| formula | space group | case | method | remark | result | measured |
|---|---|---|---|---|---|---|
| D019 Ni3Sn | - | - | DFT-PBEsol | - | volume 12.4 Å³/atom | volume 12.89 Å³/atom (diffraction) |
| IrPd2NiGe2 | P4/nmm | (100) surface, 3.7 Å film | DFT-PBE | - | work function φ 4.88 eV | - |
| ThRh2 | P6_3/mmc | (10-10) surface plane, film 4.0 angstroms in thickness | DFT-PBEsol | - | work function φ 3.39 eV | - |
| Fe3O4 | I41/amd | Cu substituting for Fe (4-fold site), 1 in 12 | DFT-r2SCAN | - | substitutional energy 1.68 eV | - |
| InGaS2 | P3m1 | 2D sheet, N = 4 layers | DFT-HSE06 | - | theoretical band gap 1.84 eV | - |
| 3R-MoSSe | - | 2D sheet, N = 2 layers | HSE06@PBE | doubtful | IP 5.93 eV | - |
| Na3CuO2 | R-3c | - | DFT-PBE | doubtful | m_h* (harmonic average over directions) 3.680 m_e | - |
| FeBiSbTe4 | R3m | 2D sheet, N = 2 layers | rev-vdW-DF2 | - | average nearest-neighbour interatomic distance 2.931 angstrom; thickness excluding van der Waals radii 24.28 angstrom; mean spacing of neighbouring layers 13.59 angstrom | - |